First-principles data

When Ca₂CoFe₂N₃ in Pccn is calculated with r2SCAN, the crystal density is 4.26 g/cm3, the E_compound − E_competing phases is 96 meV atom⁻¹ and the E_coh is 4.64 eV atom⁻¹. When MnP-type VS (spin-restricted) is calculated with r2SCAN, the volume per atom is 14 Å3/atom. When VS (Pnma) is measured, the volume is 14.11 Å³/atom (diffraction). We ran r2SCAN on Ti₂B₂N in R3̄m and found that its shear modulus is 214.5 GPa and its elastic modulus is 509 GPa. When Li₃Sr₂CaBi₃ in P6₃/mcm is calculated with r2SCAN+rVV10, the bulk modulus is 34 GPa. When Ag₂Fe₂ZrO₅ in P1 is calculated with r2SCAN+U, the ΔEf is -1.9 eV atom⁻¹. When Li₂V₃O₅ in P1̄ is calculated with r2SCAN+U, the largest local moment is 1.80 Bohr magnetons, the saturation magnetization is 0.00 T and the FM stabilisation energy against the most favourable competing order is -142 meV per magnetic atom. We ran HSE06 on MnInGaAlO₆ in P3m1 (remark: the magnetic order is undecided) and found that its magnetic moment per atom is 0.1 Bohr magnetons per atom. We ran r2SCAN on LaMgSi₂ in Cmmm and found that its bulk modulus is 75 GPa. When Ti2VCoZnSi in P4/nmm is calculated with r2SCAN (remark: the magnetic order is undecided), the largest local moment is 1.79 Bohr magnetons, the saturation magnetization is 0.21 T, the modulus of the electron spin polarization P(EF) is 12 % and the FM stabilisation energy against the most favourable competing order is 1 meV per magnetic atom. We ran r2SCAN+rVV10 on HfTiSe₃ in P3m1 and found that its largest local moment is 0.99 Bohr magnetons, its saturation magnetization is 0.00 T, its modulus of the electron spin polarization P(EF) is 7 % and its FM stabilisation energy against the most favourable competing order is -28 meV per magnetic atom. We ran r2SCAN on YWN3 in Cmme and found that its magnetic moment per atom is 0.0 Bohr magnetons per atom. We ran r2SCAN on Fe2Al3Si in Fd-3m and found that its calculated band gap is 0.0 eV. We ran r2SCAN on a (110)-oriented surface of CoTiN in P4/nmm and found that its surface energy γ is 1.8 J/m^2. When Fe6SiP2 in P-6 is calculated with r2SCAN, the ΔEf is -0.3 eV atom⁻¹. We ran r2SCAN on BaIn2RuO6 in R3 (remark: the magnetic order is undecided) and found that its magnetic moment per atom is 0.0 Bohr magnetons per atom. We ran r2SCAN on Ca₃SiSe₅ in P2₁/m and found that its volume per atom is 28 Å3/atom.